Simulation summary

Crystal	Symmetry	System	Functional	Remark	Result	experiment
Ge3N4	I4_1/amd, tetragonal	Mn replacing Ge (6-fold site), sublattice concentration 1/12	HSE06	-	calculated maximum bandgap in the neighbourhood of the Fermi energy 2.414 eV; calculated HOMO-LUMO gap 2.414 eV; total magnetization of the cell 3 Bohr magnetons; largest local spin magnetic moment μ_spin 3.109 Bohr magnetons	-
Hf3Zr2Se10	-	Sn substituting for Zr in a sheet, 1 in 4	HSEsol	-	calculated maximum bandgap in the neighbourhood of the Fermi energy 0.803 eV; calculated HOMO-LUMO gap 0.803 eV	-
wolframite-type VInO4	-	Mn replacing vanadium, sublattice concentration 1/4	TASK	-	calculated maximum bandgap in the neighbourhood of the Fermi energy 1.724 eV; calculated HOMO-LUMO gap 0.041 eV	-
Cd2HgZnTe4	P-42m	-	HSE06	-	calculated maximum bandgap in the neighbourhood of the Fermi energy 1.141 eV; calculated HOMO-LUMO gap 1.141 eV	-
Ca3Sr5Si4	Pm, monoclinic	Sn replacing Si (site 4 of 4), sublattice concentration 1/8	r2SCAN	-	calculated maximum bandgap in the neighbourhood of the Fermi energy 0.655 eV; calculated HOMO-LUMO gap 0.655 eV	-
GaIn6P7	P1, triclinic	-	r2SCAN	-	calculated maximum bandgap in the neighbourhood of the Fermi energy 1.164 eV; calculated HOMO-LUMO gap 1.164 eV	-
wolframite-type WMgO4	-	Cu replacing Mg, 25% Cu-doped	HSE06	-	calculated maximum bandgap in the neighbourhood of the Fermi energy 3.132 eV; calculated HOMO-LUMO gap 3.132 eV; total magnetization of the cell 1 Bohr magnetons; largest local spin magnetic moment μ_spin 0.810 Bohr magnetons	undoped WMgO4 (wolframite, monoclinic, P2/c): band gap 4.06 eV
HfKO3	C2/m, monoclinic	neutral vacant K site, 40-atom supercell	r2SCAN	-	calculated maximum bandgap in the neighbourhood of the Fermi energy 3.970 eV; calculated HOMO-LUMO gap 0.000 eV	-
LiRb2AsO4	P2_1, monoclinic	Ba replacing Rb (7-fold site), sublattice concentration 1/8	r2SCAN+D4	-	calculated maximum bandgap in the neighbourhood of the Fermi energy 2.137 eV; calculated HOMO-LUMO gap 0.954 eV	-
Pb3O4	Pbam, orthorhombic	Be replacing O (3-fold site), sublattice concentration 1/16	DSH	-	calculated maximum bandgap in the neighbourhood of the Fermi energy 0.956 eV; calculated HOMO-LUMO gap 0.956 eV	undoped Pb3O4 (P42/mbc): band gap 2.1 eV (powder, optical)
Rb2TeN2	C2/c, monoclinic	-	r2SCAN0	-	calculated maximum bandgap in the neighbourhood of the Fermi energy 3.505 eV; calculated HOMO-LUMO gap 3.505 eV	-
RuFrF6	R-3m, rhombohedral	-	PBEsol	-	calculated maximum bandgap in the neighbourhood of the Fermi energy 1.252 eV; calculated HOMO-LUMO gap 1.252 eV	-
TiBaF5	C2/c, monoclinic	neutral H interstitial, 42-atom supercell	B1WC	-	calculated maximum bandgap in the neighbourhood of the Fermi energy 2.505 eV; calculated HOMO-LUMO gap 0.866 eV; total magnetization of the cell 5 Bohr magnetons; largest local spin magnetic moment μ_spin 0.904 Bohr magnetons	-
K2NiF4-type TiSr2O4	-	W replacing Ti, sublattice concentration 1/9	DD-r2SCANH	-	calculated maximum bandgap in the neighbourhood of the Fermi energy 3.429 eV; calculated HOMO-LUMO gap 0.789 eV	undoped TiSr2O4 (I4/mmm): band gap 3.5 eV (powder, UV-Vis against BaSO4)
orthorhombic MgSiN2	Pna2_1, orthorhombic	Pt replacing Si, sublattice concentration 1/8	DSH	doubtful	calculated maximum bandgap in the neighbourhood of the Fermi energy 2.746 eV	undoped MgSiN2 (wurtzite-type superstructure, orthorhombic, Pna21): band gap 5.6 eV (powder, X-ray absorption and emission spectroscopy)
AuKI4O12	P1, triclinic	-	HSE06	-	calculated maximum bandgap in the neighbourhood of the Fermi energy 3.591 eV; calculated HOMO-LUMO gap 3.591 eV	-
tetragonal BaO2	I4/mmm, tetragonal	Sc replacing Ba, 5% Sc-doped	r2SCAN+D3(BJ)	-	calculated maximum bandgap in the neighbourhood of the Fermi energy 1.454 eV; calculated HOMO-LUMO gap 1.454 eV	-
Ti3ZrSe8	-	neutral vacant Se site (next to 2 Ti and 1 Zr) in a sheet, 36-atom supercell	HISS	doubtful: a hybrid seldom loses a moment, so this one has probably kept a false state from its start	calculated maximum bandgap in the neighbourhood of the Fermi energy 1.206 eV; calculated HOMO-LUMO gap 1.206 eV; total magnetization of the cell 0.000 Bohr magnetons; largest local spin magnetic moment μ_spin 0.815 Bohr magnetons	-
ZnRbI3	C2/m, monoclinic	-	HISS	-	calculated maximum bandgap in the neighbourhood of the Fermi energy 4.548 eV; calculated HOMO-LUMO gap 4.548 eV	-
chalcopyrite AgGaSe2	I-42d	Cu substituting for Ga, 1 in 8	HSE06	doubtful	calculated maximum bandgap in the neighbourhood of the Fermi energy 1.209 eV; total magnetization of the cell 0.250 Bohr magnetons; largest local spin magnetic moment μ_spin 0.067 Bohr magnetons	undoped AgGaSe2 (chalcopyrite, I-42d): band gap 1.8 eV (298 K, direct)
Y4Ba3O9	R3, rhombohedral	-	revM06	-	calculated maximum bandgap in the neighbourhood of the Fermi energy 6.197 eV; calculated HOMO-LUMO gap 6.197 eV	band gap 5.59 eV (powder, diffuse reflectance)
SrScPO	Pmc21	Cl substituting for O, 1 in 8	r2SCAN+D3(BJ)	-	calculated maximum bandgap in the neighbourhood of the Fermi energy 1.332 eV; calculated HOMO-LUMO gap 0.000 eV	-
molybdenite (MoS2)	P6_3/mmc, hexagonal	-	HSE06+D3(BJ)	-	calculated maximum bandgap in the neighbourhood of the Fermi energy 1.234 eV; calculated HOMO-LUMO gap 1.234 eV	-
Mg2Cd5Se2Te5	Cm	neutral Se vacancy (next to 1 Cd and 3 Mg), 42-atom cell	M05-2X	-	calculated maximum bandgap in the neighbourhood of the Fermi energy 3.737 eV; calculated HOMO-LUMO gap 3.737 eV	-
CuC4N2H4Cl2	-	Hg substituting for Cu in a sheet, 1 in 4	HSEsol	-	calculated maximum bandgap in the neighbourhood of the Fermi energy 2.753 eV; calculated HOMO-LUMO gap 2.753 eV; total magnetization of the cell 3 Bohr magnetons; largest local spin magnetic moment μ_spin 0.689 Bohr magnetons	-
Hg3Zn5S8	Pm	neutral S vacancy (site 7 of 8), 32-atom cell	HSE06	-	calculated maximum bandgap in the neighbourhood of the Fermi energy 2.093 eV; calculated HOMO-LUMO gap 2.093 eV	-
CaSr2I6	-	neutral vacant I site (next to 3 Sr) in a sheet, 45-atom supercell	mBEEF	-	calculated maximum bandgap in the neighbourhood of the Fermi energy 3.191 eV; calculated HOMO-LUMO gap 1.153 eV	-
CdHg2SeTe2	I-4m2	neutral Hg-on-Te antisite, 30-atom cell	HSE06	-	calculated maximum bandgap in the neighbourhood of the Fermi energy 0.715 eV; calculated HOMO-LUMO gap 0.715 eV	-
Al2Cu2S3Se	C2, monoclinic	Mn replacing Cu, sublattice concentration 1/8	HSE06	doubtful: the cell isn't fully relaxed	calculated maximum bandgap in the neighbourhood of the Fermi energy 2.561 eV; calculated HOMO-LUMO gap 0.000 eV; total magnetization of the cell 4.5 Bohr magnetons; largest local spin magnetic moment μ_spin 4.365 Bohr magnetons	-
ZnMgSe2	Cm, monoclinic	neutral vacant Zn site (site 3 of 3), 24-atom supercell	DD-r2SCANH	-	calculated maximum bandgap in the neighbourhood of the Fermi energy 2.087 eV; calculated HOMO-LUMO gap 0.000 eV; total magnetization of the cell 2 Bohr magnetons; largest local spin magnetic moment μ_spin 0.370 Bohr magnetons	-
PoSbI	C2/m, monoclinic	-	HSE06+D3(BJ)	-	calculated maximum bandgap in the neighbourhood of the Fermi energy 0.725 eV; calculated HOMO-LUMO gap 0.725 eV	-
SnGaF5	C2/c	Bi substituting for Sn, 1 in 4	HSE06	-	calculated maximum bandgap in the neighbourhood of the Fermi energy 2.134 eV; calculated HOMO-LUMO gap 1.439 eV; total magnetization of the cell 1 Bohr magnetons; largest local spin magnetic moment μ_spin 0.178 Bohr magnetons	-